According to HSE06, LiTlRu2O8 (space group R-3, No. 148) has a theoretical band gap of 1.05 eV.
According to HSE06, BaGa4Te7 (space group Pmn2_1, No. 31) has a theoretical band gap of 1.62 eV.
At the HSE06 level, PbCo3(P2O7)2 (space group P2_1/c, No. 14) shows a theoretical band gap of 4.80 eV.
At the r2SCAN+rVV10 level, LiAg2CeCl8 (space group P2/m, No. 10) shows a theoretical band gap of 0.07 eV.
At the HSE06 level, C8H10CuN4O6 (space group P-1) shows a theoretical band gap of 3.33 eV.
At the HSE06 level, KMnFeCl6 (space group P312, No. 149) shows a theoretical band gap of 2.30 eV.
At the HSE06 level, Sr3LaSb3 (space group Cc) shows a theoretical band gap of 1.12 eV.
According to r2SCAN+rVV10, C22H30N12NiO8 (space group P-1, No. 2) has a theoretical band gap of 2.57 eV.
At the HSE06 level, Ba3Mn2NbO9 (space group C2/m, No. 12) shows a theoretical band gap of 1.75 eV.
According to r2SCAN+rVV10, YSiBr (space group P-3m1, No. 164) has a theoretical band gap of 0.00 eV.
According to HSE06, Ba2BiFeO5 (space group Cmc2_1, No. 36) has a theoretical band gap of 3.36 eV.
At the r2SCAN level, LaWN3 (space group P4mm, No. 99) shows a theoretical band gap of 0.00 eV. In the lab, LaWN3 (R3c) shows a band gap of 1.2 eV (powder).
At the HSE06 level, NaBiS2 (space group R-3m) shows a theoretical band gap of 2.12 eV. Measurements on NaBiS2 (alloy, Fm-3m) find a band gap of 1.4 eV (nanostructure, optical absorption).
According to HSE06, Sr2PdPt3Sb4 (space group P-4m2, No. 115) has a theoretical band gap of 0.00 eV.
At the HSE06 level, BiFe2ScO6 (space group R3, No. 146) shows a theoretical band gap of 3.05 eV.
According to HSE06, MnFeS3 (space group P2_1/m, No. 11) has a theoretical band gap of 0.13 eV.